{"formula": "potassium barium iridium oxide (K2BaIrO4)", "sg": "#119", "case": "(001) in-plane biaxial strain of -2%", "xc": "HSE06", "average volume per atom [Å3/atom]": 17.3}
{"formula": "ScNi2Zn", "sg": "P4/mmm", "xc": "HSE06", "average volume per atom [Å3/atom]": 13.7}
{"formula": "ScCuSO", "sg": "#160", "xc": "MACE-MPA-0 (machine-learned potential)", "average volume per atom [Å3/atom]": 16.9}
{"formula": "manganese nitride (Mn2N)", "sg": "#194", "xc": "HISS", "average volume per atom [Å3/atom]": 8.6}
{"formula": "Zn2Pb3S3Se2", "sg": "#44", "xc": "PET-OMat-S (machine-learned potential)", "average volume per atom [Å3/atom]": 24.5}
{"formula": "zirconium selenide (ZrSe2)", "sg": "#166", "xc": "LDA", "average volume per atom [Å3/atom]": 24.2}
{"formula": "intermetallic WAg12", "sg": "#204", "xc": "PBEsol", "average volume per atom [Å3/atom]": 17.2}
{"formula": "intermetallic Sc4Ni3In", "sg": "#166", "xc": "PBEsol", "average volume per atom [Å3/atom]": 16.8}
{"formula": "Ga2AsPO6", "sg": "#160", "xc": "PBEsol", "average volume per atom [Å3/atom]": 12.4}
{"formula": "full-Heusler FeCo2Ge", "case": "(110) in-plane biaxial strain of -1%", "xc": "r2SCAN", "average volume per atom [Å3/atom]": 11.4}
{"formula": "Ga6P2AsSb3", "sg": "#156", "xc": "PBEsol", "average volume per atom [Å3/atom]": 24.7}
{"formula": "Fe5Si7", "sg": "I4mm", "xc": "MACE-MPA-0 (machine-learned potential)", "average volume per atom [Å3/atom]": 12.7}
{"formula": "intermetallic TaCoNiGa", "sg": "#129", "xc": "PET-OMat-S (machine-learned potential)", "average volume per atom [Å3/atom]": 13.3}
{"formula": "Ba3Zn2Sn4", "sg": "C2/m", "case": "+2% biaxial strain in the (001) plane", "xc": "r2SCAN", "average volume per atom [Å3/atom]": 33.9}
{"formula": "Li2HCl", "sg": "#166", "case": "(0001) in-plane biaxial strain of +2%", "xc": "WC", "average volume per atom [Å3/atom]": 13.4}
{"formula": "intermetallic Ca2LiGa3Al4", "sg": "#115", "xc": "r2SCAN", "average volume per atom [Å3/atom]": 19.9}
{"formula": "intermetallic ScMn2Al5", "sg": "#139", "xc": "SevenNet-0 (machine-learned potential)", "average volume per atom [Å3/atom]": 15.3}
{"formula": "Ag2SnSe2Te", "sg": "#36", "xc": "PBEsol+D3(BJ)", "average volume per atom [Å3/atom]": 27.8}
{"formula": "strontium palladium platinum oxide (SrPdPt2O6)", "sg": "#65", "xc": "MACE-MPA-0 (machine-learned potential)", "average volume per atom [Å3/atom]": 12.7}
{"formula": "tantalum nickel germanide (TaNi3Ge2)", "sg": "#194", "xc": "r2SCAN", "average volume per atom [Å3/atom]": 12.8}
{"formula": "HfPdBi", "sg": "P-62m", "xc": "PET-OMat-S (machine-learned potential)", "average volume per atom [Å3/atom]": 21.3}
{"formula": "Y6N5F", "sg": "C2/m", "case": "-2% biaxial strain in the (001) plane", "xc": "PBEsol", "average volume per atom [Å3/atom]": 13.9}
{"formula": "hafnium titanium nitride (Hf3TiN2)", "sg": "#38", "case": "(001) in-plane biaxial strain of +1%", "xc": "PET-OMAD-S (machine-learned potential)", "average volume per atom [Å3/atom]": 14.5}
{"formula": "cobalt molybdenum silicide (CoMo2Si2)", "sg": "#12", "xc": "r2SCAN", "average volume per atom [Å3/atom]": 13.2}
{"formula": "ZrTe2", "sg": "P63mc", "xc": "rev-vdW-DF2", "average volume per atom [Å3/atom]": 30.5}
{"formula": "SnPt2S2Se4", "sg": "P3m1", "xc": "r2SCAN+D3(BJ)", "average volume per atom [Å3/atom]": 21.8}
{"formula": "magnesium manganese germanide (MgMnGe)", "sg": "#129", "xc": "r2SCAN", "remark": "doubtful", "average volume per atom [Å3/atom]": 17.5, "measured": "volume 17.21 Å³/atom (diffraction)"}
{"formula": "intermetallic VNi2Al", "sg": "#123", "case": "(001) in-plane biaxial strain of +2%", "xc": "r2SCAN+rVV10", "average volume per atom [Å3/atom]": 11.8}
{"formula": "IF3", "sg": "#2", "xc": "r2SCAN+D3(BJ)", "average volume per atom [Å3/atom]": 16.9}
{"formula": "C2H6N4Se2", "sg": "P21/c", "case": "at 3 GPa", "xc": "r2SCAN+D3(BJ)-ATM", "average volume per atom [Å3/atom]": 10.1}
{"formula": "MoO3-II", "sg": "P21/m", "xc": "r2SCAN+rVV10", "average volume per atom [Å3/atom]": 12.3, "measured": "MoO3 (Pnma): volume 12.68 Å³/atom (293 K, diffraction)"}
{"formula": "intermetallic TaW2Ag", "sg": "#225", "xc": "PET-MAD-S 1.6 (machine-learned potential)", "average volume per atom [Å3/atom]": 16.7}